Calculated properties

## Sr2ZnTeO6 (C2/m)
HSE06 results
computed largest gap near EF: 3.591 eV
computed E_LUMO − E_HOMO: 3.591 eV
expt.: band gap = 4.14 eV (powder, 298 K, diffuse reflectance)

## Ni3ZnO7 (R-3), S at the O position (next to 3 Ni), site fraction 1/28
RS-DDH results
computed largest gap near EF: 2.061 eV
computed E_LUMO − E_HOMO: 2.061 eV

## BaCN2 (barium cyanamide) (R-3c), Pb at the Ba position, site fraction 1/12
r2SCAN0 results
computed largest gap near EF: 4.193 eV
computed E_LUMO − E_HOMO: 4.193 eV

## α-Y2NCl3, neutral Cl vacancy defect (3-fold site), 24-atom host supercell
HSE06 results
computed largest gap near EF: 3.072 eV
computed E_LUMO − E_HOMO: 0.913 eV
net spin magnetization integrated over the cell: 1 μB
largest single-site spin moment (m_max): 0.072 μB

## TiSiC2 (P-4m2), neutral Si vacancy defect, 32-atom host supercell
DD-r2SCANH results
remark: doubtful: the moment doesn't fit the electron count, so bands are partly filled on this k-mesh
computed largest gap near EF: 0.438 eV
computed E_LUMO − E_HOMO: 0.000 eV
net spin magnetization integrated over the cell: 2.75 μB
largest single-site spin moment (m_max): 0.267 μB

## CuGaW2O8 (C2/c)
HSE06 results
computed largest gap near EF: 1.763 eV
computed E_LUMO − E_HOMO: 1.763 eV

## BaB2SnO6 (R-3), Bi substituting for Sn, 1 in 4
HSE06 results
computed largest gap near EF: 3.248 eV
computed E_LUMO − E_HOMO: 1.093 eV
net spin magnetization integrated over the cell: 1 μB
largest single-site spin moment (m_max): 0.213 μB

## ScAl4N5 (Cm), neutral Al vacancy defect (site 1 of 4), 50-atom host supercell
HSE06 results
remark: doubtful
computed largest gap near EF: 1.529 eV
expt.: Sc0.20Al0.80N (wurtzite, P63mc): band gap = 5.4 eV (film, optical absorption)

## 1T-PtS2 (P-3m1), Co substituting for Pt, 11.1% Co
HSE06 results
computed largest gap near EF: 0.746 eV
computed E_LUMO − E_HOMO: 0.000 eV
expt.: undoped PtS2 (P-3m1): band gap = 0.95 eV (layer-type structure)

## RbInMo2O8 (rubidium indium molybdate) (P-3m1), neutral Mo vacancy defect, 36-atom host supercell
r²SCAN results
computed largest gap near EF: 2.009 eV
computed E_LUMO − E_HOMO: 2.009 eV

## GeAs2Te4 (R-3m), vanadium at the Ge position, site fraction 1/4
PBE0 results
computed largest gap near EF: 0.841 eV
computed E_LUMO − E_HOMO: 0.841 eV
net spin magnetization integrated over the cell: 3 μB
largest single-site spin moment (m_max): 2.733 μB

## HP2-silicon disulfide, W at the Si position (site 1 of 3), site fraction 1/12
r²SCAN results
computed largest gap near EF: 1.125 eV
computed E_LUMO − E_HOMO: 1.125 eV

## In5GaP2As4 (P3m1), Zn at the Ga position, site fraction 1/4
r2SCAN+D4 results
computed largest gap near EF: 0.406 eV
computed E_LUMO − E_HOMO: 0.000 eV

## ScCd3InO6 (R3m), neutral Sc vacancy defect, 44-atom host supercell
r2SCAN+rVV10 results
computed largest gap near EF: 0.847 eV
computed E_LUMO − E_HOMO: 0.000 eV

## AlBNP (R3m)
TASK results
computed largest gap near EF: 1.299 eV
computed E_LUMO − E_HOMO: 1.299 eV

## Cs2Li3At5 (C2/m), Pb substituting for Li (6-fold site), 1 in 9
B1WC results
computed largest gap near EF: 2.401 eV
computed E_LUMO − E_HOMO: 1.470 eV
net spin magnetization integrated over the cell: 1 μB
largest single-site spin moment (m_max): 0.302 μB